Simulation summary

AgInBr4 (P3m1) | LDA | heat of formation: -0.70 eV atom⁻¹
cubic GaN | PET-OMAD-S (machine-learned potential) | Vickers hardness (empirical model): 15.10 GPa | polycrystalline longitudinal sound velocity: 7.156 km/s | polycrystalline transverse sound velocity: 4.046 km/s | θD from the mean sound velocity: 595.6 K; vs measured: Knoop hardness = 1830 kgf/mm² (zincblende); GaN (P63mc): transverse speed of sound = 4.44 km/s (from the single-crystal elastic constants), Debye temperature = 600 K (298 K); GaN (wurtzite, P63mc): longitudinal speed of sound = 8 km/s
PbZn4S5 (I-4m2) | LDA | heat of formation: -0.77 eV atom⁻¹
ZrWSe5 (I4mm) | PBE | volume per atom: 41.2 Å3/atom
Fe5CoPtNi (P4/mmm), -1.6% uniaxial strain along [010] | PBE | calculated band gap Eg: 0.00 eV
PdNiGe2 (Pmn21), -0.8% biaxial strain in the (010) plane | LAK | DOS within ~0.2 eV of EF: 0.283 states/eV per atom | energy difference ΔE with respect to the unstrained lattice: 1.043 meV per atom | average in-plane normal stress (+ tensile, − compressive): -1.187 GPa
ZrTiO4 (Cm), +0.8% uniaxial strain along [010] | PBEsol (remark: doubtful) | harmonic mean of the directional hole effective masses: 6.020 m_e
Sr2FeH6 (Fm-3m) | MACE-MPA-0 (machine-learned potential) | volume per atom: 11.3 Å3/atom
beta-Sn3N4, -3% uniaxial strain along [0001] | PBEsol | energy difference ΔE with respect to the unstrained lattice: 10.89 meV per atom | stress along the uniaxial loading direction (positive for tension): -7.010 GPa
δ′-NbN (P63/mmc) | r2SCAN | DOS within ~0.2 eV of EF: 0.282 states/eV per atom | average band velocity magnitude at EF: 4.609 10⁵ m/s | relative energy E_rel vs. the WC-type polymorph: 202.7 meV per atom
1T-TaS2, at 8 GPa | PBE+D3(BJ) | volume per atom: 16.5 Å3/atom; vs measured: TaS2 (Fmm2) at ambient pressure: volume = 35.06 Å³/atom (diffraction)
CaZnO2 (P-4m2), -1.5% biaxial strain in the (001) plane | rigid-ion Morse (force field) (remark: doubtful: it relaxed to a cell whose proportions differ from the given one's by over 8%) | volume per atom: 12.7 Å3/atom
Mn2HgTe3 (I-4m2) | r2SCAN (remark: not the ground state; doubtful: it includes the strain energy of another functional's geometry) | heat of formation: -0.43 eV atom⁻¹
Sr2PbTiO6 (P4/mmm) | r2SCAN | volume per atom: 13.6 Å3/atom
PdPt3Si4 (Amm2) | PBEsol | heat of formation: -0.66 eV atom⁻¹
In2Ga3AlSb6 (P3m1), -0.5% biaxial strain in the (0001) plane | r2SCAN (remark: doubtful: the gap is so narrow that the bands may be crossed or inverted) | calculated smallest direct gap: 0.070 eV